compound, space group, system, functional, remark, result, experiment
HgBe15Te8S8, C2, -, r2SCANh, -, formation energy -0.74 eV/atom, -
CaTi2F10, C2/m, -, PBE0, -, net magnetic moment 0.00 μB/atom, -
CsCuPdS5, P21/m, -, hybrid DFT (HSE06), -, theoretical band gap 2.04 eV, -
K2BaTa2O7, I4/mmm, (001) surface, r2SCAN+rVV10, -, semilocal electron affinity 1.75 eV; semilocal ionisation energy 4.33 eV, -
MnTaO4, P-1, -, hybrid DFT (HSE06), -, largest atomic moment 3.30 μB; magnetisation 0.00 T; lead of parallel spins over the best other order -17 meV per magnetic atom, -
Pb15Ti16ReO48, Cm, -, DFT (r2SCAN), -, volume 13.2 Å³/atom, -
Cd2Zn2TeSe3, C2, "gap: G0W0, wavelength: 589, thickness: 500", "r2SCAN with spin-orbit coupling, by independent particles and with the shift to G0W0's gap, where absorption reaches 1 per μm", -, photon energy at which absorption reaches 1 per μm with spin-orbit coupling 1.84 eV, -
wurtz-stannite Cu2CdSiSe4, -, -, DFT-PBEsol, -, bulk modulus 69 GPa, -
(100) Zr5O2 surface, C2/c, sites: 1, "RPA, on RPBE's structures", -, adsorption energy of H in the RPA -1.07 eV, -
(221) CsCl-type ScCu surface, -, -, r2SCAN+rVV10, -, surface energy 1.73 J/m2, -
Mg8Mn3O11, R-3m, -, r2SCAN+U, -, shear modulus 110 GPa; Young's modulus 270 GPa, -
CoCr2Se4, C2/m, -, r2SCAN+rVV10, -, volume 18.6 Å³/atom, -
AgTa2Te4, C2/m, -, hybrid DFT (HSE06), -, net magnetic moment 0.00 μB/atom, -
Lu2Mn2O7, Fd-3m, -, r2SCAN+U, -, density 8.04 g/cm³; energy above competing phases -66 meV/atom, -
layered LiMoO2, R-3m, -, r2SCAN+rVV10, -, elongation of the equilibrium shape 1, -
H-phase Ti2AlC, -, "V_Al⁰, Al-rich growth conditions", DFT (r2SCAN), -, formation energy 3.04 eV, -
TbNiGa4, Cmcm, "(112) surface, no spin", DFT (r2SCAN), -, work function 4.22 eV, -
Cu3GaTe4, Pmn21, -, hybrid DFT (HSE06), -, theoretical band gap 0.00 eV, -
CaAu2O4, I41/a, -, DFT (r2SCAN), -, density 9.09 g/cm³; energy above competing phases -215 meV/atom; cohesive energy 4.14 eV/atom, -
ZrAu4, I4/m, -, DFT (r2SCAN), -, net magnetic moment 0.00 μB/atom, -
(10-10) BiInO2 surface, P63/mmc, -, r2SCAN+rVV10, -, surface energy 0.90 J/m2, -
wurtzite-stannite Cu2CdSiS4, -, -, hybrid DFT (HSE06), -, net magnetic moment 0.00 μB/atom, -
silica (SiO2), C2/m, (11-2)-oriented surface, r2SCAN+rVV10, may be polar, surface energy 1.34 J/m2, SiO2 (phase not stated): mean surface energy 0.3 J/m²
Bi2MgSnO6, R3, -, hybrid DFT (HSE06), -, net magnetic moment 0.00 μB/atom, -
K2PdC2, P-3m1, -, hybrid DFT (HSE06), -, theoretical band gap 2.27 eV, "optical gap 2.55 eV (at the absorption edge's inflection point, at an unstated temperature, by diffuse reflectance, on a powder)"
defect chalcopyrite mercury thiogallate, I-4, -, a fit to the RPA's screening (on r2SCAN's bands), -, inverse range of the screening 1.25 Å⁻¹, -
SrCa7V8O16, C2, -, DFT (r2SCAN), -, shear modulus 95 GPa; Young's modulus 235 GPa, -
CuAlP2S6, R3, -, "r2SCAN, without spin-orbit coupling, over all directions", -, mean electron effective mass 0.36 m_e, -
Y2MnOs3, P63/mmc, -, DFT (r2SCAN), -, bulk modulus 172 GPa, -
(110) Cu2MgSiTeSe3 surface, Pmn21, -, DFT (r2SCAN), -, surface energy 0.25 J/m2, -
(20-1) Cu2Ga2Te3S surface, C2, -, r2SCAN+rVV10, -, surface energy 0.57 J/m2, -
Ba2Sn3O8, C2/m, -, r2SCAN+U, -, elongation of the equilibrium shape 1.164; flatness of the equilibrium shape 1.33; share of the equilibrium shape on its main form of face 33 %; mean surface energy of the equilibrium shape 0.79 J/m²; formation energy of a 5 nm particle -2.265 eV per atom; sphericity of the equilibrium shape 0.91, -